Computed values

When LuTaO4 (P2/c) is measured, a = 5.237, b = 5.424, c = 5.058 Å (M'-type fergusonite, P2/a, ceramic, P2/a setting, powder XRD, on the paper's own axes). When LuTaO4 (phase not stated) is measured, the density is 9.75 g/cm³. Calculations on LuTaO4 (lutetium orthotantalate) (#13) with PBE yield an a of 5.034 Å, a unit cell dimension b of 5.772 Å, a lattice constant c of 5.262 Å, a ρ of 9.139 g/cc and an average nearest-neighbor distance ⟨dNN⟩ of 1.982 Å.

Calculations on LiAgCl2 (#166) (+1.6% uniaxial strain along [1-100]) with PBEsol yield an a of 3.760 Å, a lattice constant c of 18.35 Å, a ρ of 4.161 g/cc, an average nearest-neighbor distance ⟨dNN⟩ of 2.600 Å, a distance from silver to the closest atom in its first coordination shell of 2.709 Å and a distance from silver to the furthest atom in its first coordination sphere of 2.723 Å.